Computed values

LAK run on GaAlAsP (Cm), -1.5% uniaxial strain along [100] finished: hole effective mass mh* harmonically averaged over directions = 0.286 m0
PBE+D3 run on La6ZnSiC2 (P4/mmm) finished: E_form = -0.11 eV/atom
r2SCAN run on scandium thallium phosphide (Sc2TlP3) (P-6m2), at 5 GPa (remark: doubtful) finished: N(E) within ~0.2 eV of EF = 0.244 states/eV per atom
PBE run on CdZnSSe (Pmm2), ε_biax = +0.8% in the (001) plane finished: a = 4.107 angstrom, lattice constant b = 4.157 angstrom, c = 5.826 angstrom, density = 4.822 g/cm³, average distance from each atom to its closest neighbor = 2.469 angstrom, shortest S–neighbor distance in the first coordination shell = 2.407 angstrom
LDA run on Y-Fe compound YFe5 (P6/mmm) finished: cell volume per atom = 13.0 A^3/atom [measured: volume 13.90 Å³/atom (diffraction)]
PBEsol run on molybdenum nickel phosphide (Mo2Ni3P) (P6_3/mmc), ε_biax = -2.25% in the (10-10) plane finished: c = 7.151 angstrom, density = 9.728 g/cm³, average distance from each atom to its closest neighbor = 2.369 angstrom, shortest P–neighbor distance in the first coordination shell = 2.242 angstrom, longest center-to-vertex distance in the P coordination polyhedron = 2.267 angstrom, lattice strain Δd/d0 of the (10-10) planes = 1.969 % [measured: unstrained Mo2Ni3P (MgZn2 type, P63/mmc): a = 4.688, c = 7.601 Å (X-ray diffraction), density 9.15 g/cm³ (X-ray density, X-ray diffraction)]
PW91 run on Co2Ir (I4/mmm), at 5 GPa finished: cell volume per atom = 12.0 A^3/atom
vdW-DF-cx run on potassium sodium aluminum telluride (KNaAl2Te4) (I422), under uniaxial strain of -3% in the [001] direction finished: theoretical E_gap = 1.51 eV
LDA run on 4H diamond (carbon) (P6_3/mmc) finished: bulk modulus B0 = 464 GPa [measured: C (diamond, Fd-3m): bulk modulus 442 GPa (isothermal)]
PBE+D3(BJ) run on bismuth oxyselenide (Bi2O2Se) (I4/mmm), under uniaxial strain of -0.8% in the [001] direction finished: theoretical E_gap = 0.47 eV
PBE run on sodium lithium hydride (NaLi2H3) (P-3m1), +2% strain along [11-20], no Poisson relaxation finished: theoretical smallest direct gap = 3.812 eV
RPBE run on IGZO (InGaZnO4) (R3m) finished: cell volume per atom = 12.6 A^3/atom
PBEsol run on barium hafnium tin oxide (Ba3HfSn2O9) (P4/mmm) finished: electron effective mass = 0.25 m0
MACE-MPA-0 (machine-learned potential) run on NiBi2 (P31m) finished: E_form = -0.03 eV/atom
optB88-vdW run on zirconium titanium carbide (ZrTiC2) (Pmmn) finished: N(E) within ~0.2 eV of EF = 0.168 states/eV per atom
PBE run on cubic zirconium mononitride (remark: doubtful) finished: density of states at the Fermi level = 0.346 states/eV per atom, avg. Fermi velocity vF = 9.983 10⁵ m/s